| compound | space group | case | expt. | functional | remark | result |
|---|---|---|---|---|---|---|
| Co3NiCu2In2 | Fmmm | - | - | DFT (PBEsol) | - | net magnetic moment 0.41 μB/atom |
| trigonal TaWTi2S8 | P3m1, #156 | - | - | r2SCAN+D3(BJ) | without LO-TO splitting | highest zone-center phonon frequency 421 cm-1 |
| tetragonal CaCd2As2 | I4/mmm, #139 | same cell size and shape as CaAg2As2 | - | DFT (PBEsol) | - | computed band gap 0.00 eV |
| PbGe2Si5 | R3m | - | - | SevenNet-l3i5 (machine-learned potential) | - | volume 23.9 Å³/atom |
| trigonal AgCuF6 | P312, #149 | - | - | HSE06 hybrid DFT | - | mean electron effective mass 1.52 m_e |
| monoclinic TlGaSSe | C2/m, #12 | - | - | GW (G0W0@r2SCAN) | - | computed smallest direct gap 1.541 eV |
| Ti4PtAg | Cmmm | - | - | HISS+SOC | - | computed band gap 0.00 eV |
| rhombohedral PtN2O2 | R-3m, #166 | - | - | BEEF-vdW | - | shear modulus (Hill average) 21.47 GPa; Young's modulus (Hill average) 53.83 GPa; elastic constant C11 174.1 GPa; elastic constant C12 41.19 GPa; elastic constant C13 6.79 GPa |
| Au2In2BiSb | P-4m2 | +3% biaxial strain in the (001) plane, other dimensions held | - | r2SCAN meta-GGA | without LO-TO splitting | highest zone-center phonon frequency 114 cm-1 |
| monoclinic BaSrBi2O2Te3 | Cm, #8 | - | - | DFT (PBEsol) | doubtful | static dielectric constant 37.0 |
| 2H-WSe2 | P63/mmc | at 1.5 GPa | WSe2 (P63/mmc) at ambient pressure: band gap = 1.2 eV (indirect) | DFT-LDA | - | computed band gap 0.73 eV |
| naquite (FeSi) | - | under biaxial strain of +1% in the (001) plane | unstrained FeSi (cubic B20, P213): highest zone-centre phonon = 454 cm⁻¹ (single crystal, 4 K, far-infrared reflectivity) | DFT (PBEsol) | without LO-TO splitting | highest zone-center phonon frequency 475 cm-1 |
| defect chalcopyrite ZnGa2Te4 | I-4, #82 | - | - | DFT (PBEsol) | - | volume 29.6 Å³/atom |
| tetragonal Mg3CdZr4Zn4 | I4mm, #107 | - | - | AM05 | doubtful: it includes the strain energy of another functional's geometry | formation energy -0.13 eV/atom |
| rhombohedral In5NP2As2 | R3m, #160 | under biaxial strain of -2.4% in the (0001) plane | - | r2SCAN meta-GGA | - | computed band gap 0.00 eV |
| monoclinic CdHg2BeS4 | Cm, #8 | - | - | DFT (PBEsol) | - | hole mass (harmonic mean over directions) 0.232 m_e |